First-principles data

Ti3Ru2Al3 in Pmm2 was studied in PET-OMat-S (machine-learned potential) (remark: without LO-TO splitting), where its highest-frequency Γ mode without LO–TO splitting equals 363 cm-1.
Within DFT-PBE, MgSnO3 in R3c (-3% uniaxial strain along [0001]) (remark: doubtful; without LO-TO splitting) is found to have a highest-frequency Γ mode without LO–TO splitting of 627 cm-1.
Within DFT-PBE, fluorite-type Al2Cu in Fm-3m (remark: without LO-TO splitting) is found to have a highest-frequency Γ mode without LO–TO splitting of 272 cm-1.
cubic zirconia in Fm-3m was studied in rigid-ion Morse (force field) (remark: without LO-TO splitting), where its highest-frequency Γ mode without LO–TO splitting equals 714 cm-1. As measured, ZrO2 (monoclinic, P21/c) has a highest zone-centre phonon of 757 cm⁻¹ (highest Raman-active mode, Raman spectroscopy).
Within DFT-r2SCAN, anatase-type tin dioxide in I4_1/amd (+2.4% (001) biaxial strain) (remark: without LO-TO splitting) is found to have a highest-frequency Γ mode without LO–TO splitting of 686 cm-1. Measurements on unstrained SnO2 (rutile, P42/mnm) find a highest zone-centre phonon of 779.5 cm⁻¹ (powder, 80 K, Raman spectroscopy).
Within PET-OMat-S (machine-learned potential), Ge5C3 in P-43m (uniaxial ε_[001] = +2%, ε⊥ = 0) (remark: without LO-TO splitting) is found to have a highest-frequency Γ mode without LO–TO splitting of 585 cm-1.
Within DFT-PBE, InScAl2O6 in P2_1/c (-0.5% (001) biaxial strain) (remark: without LO-TO splitting) is found to have a highest-frequency Γ mode without LO–TO splitting of 772 cm-1.
Within PBE+D3(BJ), MgZnCl4 in C2/m (-0.8% (100) biaxial strain) (remark: without LO-TO splitting) is found to have a highest-frequency Γ mode without LO–TO splitting of 331 cm-1.